Computed values

MnFePt [Fmm2], -3% uniaxial strain along [001]
functional: PBE
net moment: 0.0 μB/atom

PtNa₂O₂ [Immm, no. 71], uniaxial strain ε = +0.5% along [001]
functional: PBE
calculated band gap: 1.4 eV

hafnium monosilicide (HfSi) [Cmmm, no. 65], lattice fixed to that of TiSi
functional: WC
mean Fermi velocity: 6.966 10⁵ m/s

YInTeSe [Ima2, no. 46]
functional: SevenNet-l3i5 (machine-learned potential)
volume: 30 Å³/atom

ordered Ge₀.₇₅Si₀.₂₅ [P4̄m2, no. 115]
functional: MACE-MPA-0 (machine-learned potential)
energy of formation: 0.0 eV/atom

L12 Ni₃Mn [Pm3̄m, no. 221]
functional: r2SCAN
density of states at the Fermi level: 0.420 states/eV per atom
mean Fermi velocity: 4.636 10⁵ m/s
spin polarisation near the Fermi level: -23.19 %
largest spin moment on one atom: 3.468 μB
observed: ordered moment 3.18 μB (powder, for Mn, ordered, W = 0.905, neutron diffraction)

K3NaS2O8 [P-3m1], -1.2% biaxial strain in the (10-10) plane
functional: rSCAN
remark: doubtful
hole mass (harmonic mean over directions): 5.294 m_e

RuSi₂ [Fm3̄m, no. 225]
functional: rSCAN
density of states within about 0.2 eV of the Fermi level: 0.695 states/eV per atom
mean Fermi velocity: 6.088 10⁵ m/s

AlScLa₂O₆ [P6̄m2, no. 187]
functional: mBJ
calculated smallest direct gap: 4.574 eV

L10 MnPt, at 10 GPa, relaxed from the Cmmm structure
functional: PBEsol
remark: doubtful
enthalpy relative to the CsCl type structure: -48.06 meV/atom

NbBiC₂ [P6₃mc, no. 186], 0.5 GPa
functional: PBE+D3(BJ)
volume: 18 Å³/atom

Mo₃Hf₃C₂N₄ [P3̄m1, no. 164]
functional: r2SCAN
remark: doubtful
energy of formation: -0.5 eV/atom

HfAl₂MgO₆ [Imm2, no. 44]
functional: PBE
energy of formation: -3.0 eV/atom

NiCo₂Si₆ [C2/c, no. 15]
functional: r2SCAN
calculated band gap: 0.0 eV

zinc-blende cadmium oxide
functional: rSCAN
volume: 16 Å³/atom
observed: CdO (Fm-3m): volume 12.95 Å³/atom (diffraction)

Fe₂NaAs₂ [I4/mmm, no. 139]
functional: PBEsol
remark: doubtful: it includes the strain energy of another functional's geometry
energy of formation: -0.2 eV/atom

L12 Co₃Nb
functional: PET-OMat-S (machine-learned potential)
shear modulus (Hill average): 109.0 GPa
Young's modulus (Hill average): 276.7 GPa
elastic constant C11: 291.5 GPa
elastic constant C12: 153.8 GPa
elastic constant C44: 148.4 GPa
Poisson's ratio (Hill average): 0.269

HfN [P-6m2]
functional: optB88-vdW
density of states at the Fermi level: 0.900 states/eV per atom
mean Fermi velocity: 3.129 10⁵ m/s

hexagonal rubidium antimonide [P6₃/mmc, no. 194]
functional: optB88-vdW
remark: doubtful: the gap is so narrow that the bands may be crossed or inverted
calculated smallest direct gap: 0.179 eV
observed: Rb3Sb (cubic, Li3Bi type, Fm-3m): band gap 1.0 eV (p-type)

gamma-magnesium orthosilicate
functional: PBE
mean electron mass: 0.39 m_e

wurtzite CdS [P63mc], -0.75% biaxial strain in the (0001) plane
functional: PBE
remark: without LO-TO splitting
top optical phonon: 283 cm-1
observed: CdS (F-43m): highest zone-centre phonon 246 cm⁻¹ (film, 4.1 nm, 100 K, in situ resonant Raman)

Pb₃CaI₈, 2D slab, ε_biax = +3% in plane
functional: r2SCAN+rVV10
calculated band gap: 3.1 eV

ordered TiSi₀.₅Ge₁.₅ [C222, no. 21], biaxially strained by +2% in the (001) plane, cell otherwise fixed
functional: PBEsol
remark: doubtful: the average over energy may be far from the value at the Fermi level itself, and can even change the other way
density of states within about 0.4 eV of the Fermi level: 0.370 states/eV per atom

lithium metathioborate (LiBS₂) [I4̄2d, no. 122]
functional: PBE
mean electron mass: 0.43 m_e

Pb₂Ge₃C₅ [C2, no. 5]
functional: MACE-MPA-0 (machine-learned potential)
energy of formation: 0.8 eV/atom

WSi2 [P6/mmm]
functional: LDA
density of states within about 0.2 eV of the Fermi level: 0.414 states/eV per atom

FeNb₄Si [P4/mcc, no. 124]
functional: PBE
energy of formation: -0.3 eV/atom

Sr2ZrSnO6 [P4/mbm]
functional: r2SCAN
energy relative to the I4/m order: 9.371 meV/atom

PtSnS₄, 2D slab, ε_biax = +2% in plane
functional: HSE06
ionization energy: 6.9 eV

cubic germanium telluride [Fm3̄m, no. 225]
functional: PBEsol
Poisson's ratio (Hill average): 0.176
longitudinal speed of sound in a polycrystal: 4.275 km/s
transverse speed of sound in a polycrystal: 2.680 km/s
elastic Debye temperature: 297.7 K
observed: GeTe (R3m): Poisson's ratio 0.27 (resonant ultrasound spectroscopy at room temperature), longitudinal speed of sound 3.3 km/s (polycrystal, resonant ultrasound spectroscopy), transverse speed of sound 1.74 km/s (polycrystal, 300 K, resonant ultrasound); GeTe (rhombohedral, R3m): Debye temperature 215.3 K (ceramic, 300 K, from elastic constants, derived from ultrasonic sound velocities)

In₃BP₄ [P4̄3m, no. 215]
functional: PBE+D3
energy of formation: -0.1 eV/atom

ordered Hf₀.₇₅Zr₀.₂₅O₂ [Amm2, no. 38], lattice fixed to that of Hf₃TiO₈
functional: PBEsol
mean distance to the nearest neighbour: 2.050 Å
mean distance from the Zr site to its 4 nearest neighbours: 2.062 Å